Calculated properties

Task: estimate the PBE+U result for Gd2CdO2Se2 (P42/nmc).
Answer: lattice constant a 3.954 Å and lattice constant c 18.77 Å

Q: What does rev-vdW-DF2 give for orthorhombic PbSnSSe (Amm2) (+1.6% strain applied along the [100] axis)?
A: The lattice constant a is 4.359 Å, the lattice constant b is 4.176 Å, the lattice constant c is 11.71 Å, the density is 6.808 g/cm³, the mean distance to the nearest neighbour is 2.725 Å and the shortest distance from Se to its first shell of neighbours is 2.698 Å.

Measurements on MnPS3 (C2/m) find a = 6.077, b = 10.55, c = 6.805 Å (monoclinic layered, powder XRD, on the paper's own axes).
Q: What does rev-vdW-DF2 give for monoclinic MnPS$_3$ (C2/m)?
A: The lattice constant a is 5.994 Å, the lattice constant b is 10.40 Å, the lattice constant c is 6.697 Å, the density is 3.033 g/cm³, the mean distance to the nearest neighbour is 2.149 Å and the β of the conventional cell is 107.2 °.

Task: estimate the GGA-PBEsol result for monoclinic PdPt$_2$Co$_3$O$_6$ (C2/m) ((001) in-plane biaxial strain of +2.4%).
Answer: lattice constant a 4.983 Å, lattice constant b 8.630 Å, lattice constant c 6.058 Å, density 10.20 g/cm³, mean distance to the nearest neighbour 1.922 Å and shortest distance from Pt to its first shell of neighbours 1.978 Å

Task: estimate the GGA-PBEsol result for trigonal GaAlCO (P3m1) (+1.2% strain applied along the [0001] axis).
Answer: lattice constant a 3.272 Å, lattice constant c 5.085 Å, density 4.392 g/cm³, mean distance to the nearest neighbour 1.939 Å, shortest distance from C to its first shell of neighbours 1.925 Å and longest distance from C to its first shell of neighbours 1.943 Å

Task: estimate the GGA-PBEsol result for a 2D sheet of Hf$_2$ZrSnSe$_8$.
Answer: lattice constant a 7.491 Å, lattice constant b 13.02 Å, mean distance to the nearest neighbour 2.667 Å, height between the outermost atoms 3.177 Å, shortest distance from Zr to its first shell of neighbours 2.681 Å and longest distance from Zr to its first shell of neighbours 2.685 Å

Task: estimate the GGA-PBE result for TiW (Cmmm) (+1.6% biaxial strain in the (010) plane).
Answer: lattice constant a 3.224 Å, lattice constant b 4.479 Å, lattice constant c 4.559 Å, density 11.69 g/cm³, mean distance to the nearest neighbour 2.759 Å and shortest distance from W to its first shell of neighbours 2.759 Å

Q: What does r2SCAN meta-GGA give for monoclinic IrCuAl (C2/m)?
A: The lattice constant a is 8.709 Å, the lattice constant b is 4.214 Å, the lattice constant c is 5.019 Å, the density is 11.85 g/cm³, the mean distance to the nearest neighbour is 2.503 Å and the β of the conventional cell is 120.7 °.

Q: What does PBE+D3(BJ) give for monoclinic ZrPtS$_2$Se$_2$ (C2/m) ((100) in-plane biaxial strain of +1%)?
A: The lattice constant a is 12.18 Å, the lattice constant b is 3.718 Å, the lattice constant c is 6.004 Å, the density is 6.671 g/cm³, the mean distance to the nearest neighbour is 2.495 Å and the shortest distance from Se to its first shell of neighbours is 2.562 Å.

Q: What does PBE+D3(BJ) give for trigonal Ga$_4$Se$_3$S (P3m1) (+2% strain applied along the [1$\bar{1}$00] axis)?
A: The lattice constant a is 3.790 Å, the lattice constant c is 15.67 Å, the density is 4.727 g/cm³, the mean distance to the nearest neighbour is 2.446 Å, the shortest distance from Ga to its first shell of neighbours is 2.396 Å and the longest distance from Ga to its first shell of neighbours is 2.488 Å.

Task: estimate the PBE+U result for orthorhombic Rb$_3$LiV$_2$O$_7$ (C222$_1$).
Answer: lattice constant a 6.615 Å, lattice constant b 9.923 Å and lattice constant c 14.56 Å

In experiments on unstrained La2O2Se (hexagonal La2O3 type, P-3m1), a = 4.07, c = 7.124 Å.
Q: What does GGA-PBEsol give for trigonal La$_2$O$_2$Se (P$\bar{3}$m1) (+1% strain applied along the [0001] axis)?
A: The lattice constant a is 4.039 Å, the lattice constant c is 7.168 Å, the density is 6.375 g/cm³, the mean distance to the nearest neighbour is 2.549 Å, the shortest distance from O to its first shell of neighbours is 2.408 Å and the longest distance from O to its first shell of neighbours is 2.416 Å.

In experiments on unstrained SrGa2 (AlB2 type, P6/mmm), a = 4.344, c = 4.732 Å.
Q: What does GGA-PBEsol give for hexagonal SrGa$_2$ (P6/mmm) (+0.8% strain applied along the [1$\bar{1}$00] axis)?
A: The lattice constant a is 4.340 Å, the lattice constant c is 4.702 Å, the density is 4.941 g/cm³, the mean distance to the nearest neighbour is 2.806 Å, the shortest distance from Ga to its first shell of neighbours is 2.497 Å and the longest distance from Ga to its first shell of neighbours is 2.505 Å.

Task: estimate the GGA-PBE result for cubic AgCu$_2$Sn (Fm$\bar{3}$m) ((111) in-plane biaxial strain of +4.5%).
Answer: lattice constant a 6.523 Å, density 8.492 g/cm³, mean distance to the nearest neighbour 2.685 Å, shortest distance from Sn to its first shell of neighbours 2.677 Å, longest distance from Sn to its first shell of neighbours 2.872 Å and strain normal to the (111) plane -2.621 %

Task: estimate the DFT-LDA result for monoclinic Hf$_2$ZrTiN$_4$ (Cm).
Answer: lattice constant a 10.35 Å, lattice constant b 3.127 Å, lattice constant c 5.421 Å, density 10.61 g/cm³, mean distance to the nearest neighbour 2.182 Å and β of the conventional cell 99.97 °

In experiments on unstrained LiO (hexagonal, P63/mmc), the density is 2.31 g/cm³ (298 K). In experiments on unstrained LiO (P63/mmc), a = 3.183, c = 7.726 Å (diffraction).
Task: estimate the GGA-PBEsol result for hexagonal LiO (P63/mmc) (+1% uniaxial strain along [11-20]).
Answer: lattice constant a 3.125 Å, lattice constant c 7.555 Å, density 2.368 g/cm³, mean distance to the nearest neighbour 1.784 Å, shortest distance from O to its first shell of neighbours 1.531 Å and longest distance from O to its first shell of neighbours 1.531 Å

Q: What does GGA-PBEsol give for ZrTaWC3 (P-3m1)?
A: The lattice constant a is 3.165 Å, the lattice constant c is 15.49 Å, the density is 12.16 g/cm³, the mean distance to the nearest neighbour is 2.221 Å, the shortest distance from Ta to its first shell of neighbours is 2.221 Å and the longest distance from Ta to its first shell of neighbours is 2.234 Å.

Q: What does r2SCAN meta-GGA give for orthorhombic YNbCoNi (Amm2) (at 6 GPa)?
A: The lattice constant a is 3.965 Å, the lattice constant b is 3.145 Å, the lattice constant c is 10.15 Å, the density is 7.856 g/cm³, the mean distance to the nearest neighbour is 2.590 Å and the mean distance from the Ni site to its 11 nearest neighbours is 2.750 Å.

Task: estimate the GGA-PBE result for orthorhombic WRuIr$_2$O$_8$ (Pmmm) ((001) in-plane biaxial strain of -3%).
Answer: lattice constant a 3.032 Å, lattice constant b 6.288 Å, lattice constant c 6.672 Å, density 10.41 g/cm³, mean distance to the nearest neighbour 1.942 Å and shortest distance from Ru to its first shell of neighbours 1.898 Å

Q: What does GGA-PBE give for hexagonal CdIn (P$\bar{6}$m2)?
A: The lattice constant a is 3.281 Å, the lattice constant c is 5.508 Å, the density is 7.349 g/cm³ and the mean distance to the nearest neighbour is 3.281 Å.

Measurements on BaSnO3 (Pm-3m) find a = 4.117 Å (cubic) and a density of 7.24 g/cm³ (cubic, 298 K).
Task: estimate the GGA-PBEsol result for cubic perovskite BaSnO$_3$.
Answer: lattice constant a 4.125 Å, density 7.194 g/cm³ and mean distance to the nearest neighbour 2.233 Å

Experiment gives unstrained PbSnO3 (phase not stated) a density of 8.1 g/cm³.
Q: What does GGA-PBE give for orthorhombic PbSnO$_3$ (Amm2) ((010) in-plane biaxial strain of +1.5%)?
A: The lattice constant a is 4.181 Å, the lattice constant b is 5.793 Å, the lattice constant c is 5.998 Å, the density is 8.547 g/cm³, the mean distance to the nearest neighbour is 2.128 Å and the shortest distance from Pb to its first shell of neighbours is 2.402 Å.

Q: What does GGA-PBE give for trigonal La$_2$Ni$_{12}$P$_7$ (P$\bar{3}$)?
A: The lattice constant a is 9.137 Å and the lattice constant c is 3.788 Å.

Q: What does GGA-PBEsol give for Mg3SbBi (P3m1) (+0.8% biaxial strain in the (0001) plane)?
A: The lattice constant a is 4.640 Å, the lattice constant c is 7.223 Å, the density is 4.977 g/cm³, the mean distance to the nearest neighbour is 2.927 Å, the shortest distance from Bi to its first shell of neighbours is 2.899 Å and the longest distance from Bi to its first shell of neighbours is 3.133 Å.

Task: estimate the r2SCAN meta-GGA result for monoclinic W$_3$Ti$_4$MoSi$_8$ (Pm) ((010) in-plane biaxial strain of +1.6%).
Answer: lattice constant a 6.142 Å, lattice constant b 3.848 Å, lattice constant c 9.832 Å, density 7.599 g/cm³, mean distance to the nearest neighbour 2.499 Å and shortest distance from W to its first shell of neighbours 2.512 Å

Task: estimate the GGA-PBE result for orthorhombic YFe$_6$Ga$_6$ (Immm).
Answer: lattice constant a 5.028 Å, lattice constant b 8.510 Å and lattice constant c 8.657 Å

Q: What does GGA-PBEsol give for rhombohedral Ga$_5$Al$_2$SbAs$_6$ (R3m) (at 2 GPa)?
A: The lattice constant a is 4.018 Å, the lattice constant c is 69.01 Å, the density is 5.028 g/cm³, the mean distance to the nearest neighbour is 2.444 Å, the shortest distance from As to its first shell of neighbours is 2.430 Å and the longest distance from As to its first shell of neighbours is 2.451 Å.

Task: estimate the GGA-PBE result for hexagonal InGaN$_2$ (P$\bar{6}$m2).
Answer: lattice constant a 3.599 Å, lattice constant c 4.856 Å, density 6.480 g/cm³, mean distance to the nearest neighbour 2.078 Å and shortest distance from Ga to another atom 2.078 Å

Task: estimate the r2SCAN meta-GGA result for Al2BN3 (P3m1) (at 8 GPa).
Answer: lattice constant a 2.917 Å, lattice constant c 14.16 Å, density 3.399 g/cm³, mean distance to the nearest neighbour 1.703 Å, shortest distance from N to its first shell of neighbours 1.507 Å and longest distance from N to its first shell of neighbours 1.872 Å

Q: What does GGA-PBE give for cubic CuIn (Pm$\bar{3}$m)?
A: The lattice constant a is 3.284 Å, the density is 8.365 g/cm³ and the mean distance to the nearest neighbour is 2.844 Å.

Task: estimate the GGA-PBE result for rhombohedral Fe$_3$Co$_3$S$_8$ (R$\bar{3}$m) ((0001) in-plane biaxial strain of +3%) (remark: doubtful).
Answer: lattice constant a 6.707 Å, lattice constant c 16.21 Å, density 4.738 g/cm³, mean distance to the nearest neighbour 2.187 Å, shortest distance from S to its first shell of neighbours 2.128 Å and longest distance from S to its first shell of neighbours 2.325 Å

Q: What does GGA-PBEsol give for monoclinic Nb$_2$TiVO$_8$ (Cm) (+0.75% strain applied along the [010] axis)?
A: The lattice constant a is 12.20 Å, the lattice constant b is 3.929 Å, the lattice constant c is 6.560 Å, the density is 4.551 g/cm³, the mean distance to the nearest neighbour is 1.896 Å and the shortest distance from V to its first shell of neighbours is 1.850 Å.